IrCo4Pt (P-3m1, No. 164) by DFT (r2SCAN) -> cell volume per atom 12.4 Å³ per atom
Hf2CSn (R3m, No. 160), point defect V(Hf) (q = 0) (site 2 of 2), 28-atom supercell, referenced to the pure elements by DFT (r2SCAN) -> ΔEf 3.97 eV
Ca2Cu2PAs (P-6m2, No. 187) by hybrid DFT (HSE06) (remark: doubtful: it includes the strain energy of another functional's geometry) -> ΔHf -0.94 eV per atom
Li8TaO6 (R-3, No. 148) by DFT-PBEsol -> electronic density of states near the Fermi level (within about 0.4 eV) 0.342 states/eV per atom
NaZnAsO4 (I-4, No. 82) by DFT (LDA) -> me* 0.41 m0
CsInVCl6 (P312, No. 149), (11-20) surface plane, thickness t = 6.5 Å by hybrid DFT (HSE06) (remark: not the ground state) -> magnetization M 0.33 Bohr magnetons per atom
MgScCu2 (P63/mmc, No. 194), (10-10) surface plane, thickness t = 11.4 Å by DFT (r2SCAN) -> WF 3.71 eV
Sc2In3GaN6 (C2/m, No. 12), (100) surface plane, thickness t = 4.8 Å by DFT (r2SCAN) -> E_surf 2.16 J/m2
Ca5AuZn4 (P4/mmm, No. 123), (110) surface plane, thickness t = 10.2 Å by SG4 (remark: doubtful: it includes the strain energy of another functional's geometry) -> E_surf 0.75 J/m2
In2Te (C2/m) by mBEEF (remark: doubtful: it includes the strain energy of another functional's geometry) -> ΔHf -0.13 eV per atom; vs measured: In2Te (phase not stated): formation enthalpy = -19 kcal/mol (298 K)
RhAg3Zn4 (P4/mmm, No. 123) by DFT (r2SCAN) -> electronic density of states near the Fermi level (within about 0.4 eV) 0.244 states/eV per atom
La5Ge2Te (Fmmm, No. 69), point defect Ge(Te) (q = 0), 32-atom supercell by DFT-PBEsol -> electronic density of states near the Fermi level (within about 0.4 eV) 1.146 states/eV per atom
Ni2CuAl3 (P4/mmm, No. 123) by DFT-PBEsol -> K0 159 GPa
BaFe2H6 (P6/mmm, No. 191), (10-11) surface plane, thickness t = 9.2 Å by DFT (r2SCAN) -> height difference between the highest and lowest nuclei in the film 8.379 Å, minimum interatomic distance 1.669 Å
PtAu15 (P-6m2), neutral Au vacancy (site 4 of 5), 32-atom cell, Au-rich by PET-OMAD-S (machine-learned potential) -> ΔEf 0.60 eV
Ba2F2BrI (P4mm), neutral H interstitial, 24-atom cell by DFT (LDA) -> total spin magnetic moment of the cell 1 Bohr magnetons, maximum spin magnetic moment on a single atom 0.496 Bohr magnetons
LiYI4 (P2/m, No. 10), free-standing 2D crystal, 1L by DFT (LDA) -> cleaving energy 0.12 J/m2
YScCu, (110)-oriented film, slab thickness of about 12 Å, indexed in the ordered cell, Cu atoms nearest the surface replaced with Ag by DFT (r2SCAN) -> WF 3.25 eV
TiCu2 (Cmcm, No. 63) by SCAN+rVV10 -> electronic density of states near the Fermi level (within about 0.4 eV) 0.523 states/eV per atom
Ca2Ag, (10-10)-oriented film, thickness of about 7 Å, with substitution of the outermost Ca by La by SCAN+rVV10 -> theoretical band gap 0.00 eV
V2Pt3Se5Te5 (P1, No. 1), point defect v(Pt) (q = 0) (site 1 of 3), 30-atom supercell by HSE06+D3(BJ) -> electronic density of states near the Fermi level (within about 0.4 eV) 0.222 states/eV per atom, spin polarization around the Fermi energy 16.30 %, total spin magnetic moment of the cell 3.519 Bohr magnetons, maximum spin magnetic moment on a single atom 1.381 Bohr magnetons
ScCu5 (P6/mmm, No. 191), point defect Ag(Cu) (6-fold site), substituted fraction x = 1/30 by HISS -> electronic density of states near the Fermi level (within about 0.4 eV) 0.370 states/eV per atom
Cu4As (I4/m) by DFT-PBEsol -> electronic density of states near the Fermi level (within about 0.2 eV) 0.299 states/eV per atom
Sc4GaAl3N8 (Cm, No. 8), point defect Y(Sc) (site 4 of 4), substituted fraction x = 1/8 by hybrid DFT (HSE06) (remark: doubtful: it includes the strain energy of another functional's geometry) -> ΔE_sub 0.94 eV
In3Ga4PAs6 (R3m, No. 160) by hybrid DFT (HSE06) -> theoretical widest DOS gap near the Fermi level EF 0.614 eV, theoretical occupied-unoccupied gap 0.614 eV
Sn4PtS8Se2 (Cm, No. 8) by PET-MAD-S 1.6+D3(BJ) (machine-learned potential) -> modulus of rigidity (Hill average) 20.71 GPa, modulus of elasticity (Hill average) 52.09 GPa, Poisson's ratio from the Hill-averaged bulk and shear moduli 0.257
YRh2Sn (P63/mmc, No. 194), (10-10) surface plane, thickness t = 7.7 Å by DFT (r2SCAN) -> ⟨dNN⟩ 2.639 Å, height difference between the highest and lowest nuclei in the film 6.091 Å, minimum interatomic distance 2.584 Å
BaTiS4 (C2/c), (001) surface, 8.3 Å film by HISS -> theoretical Eg^dir 2.781 eV
Ag4Cu (C2/m, No. 12), point defect V(Ag) (q = 0), 30-site supercell, μ_Cu at the Cu-rich limit by DFT (LDA) (remark: doubtful: it includes the strain energy of another functional's geometry) -> ΔEf 1.68 eV
SrCaGe (P4/nmm) by DFT-PBEsol -> cell volume per atom 30.6 Å³ per atom; vs measured: SrCaGe (Pnma): volume = 30.77 Å³/atom (diffraction)
PtSnV2Se8 (C2/m, No. 12) by HSE06+D3(BJ) -> electronic density of states near the Fermi level (within about 0.4 eV) 0.396 states/eV per atom, spin polarization around the Fermi energy 37.19 %, maximum spin magnetic moment on a single atom 1.843 Bohr magnetons
LaFe4Al8 (I4/mmm) by HISS -> electronic density of states near the Fermi level (within about 0.4 eV) 0.242 states/eV per atom, spin polarization around the Fermi energy -11.79 %, maximum spin magnetic moment on a single atom 2.790 Bohr magnetons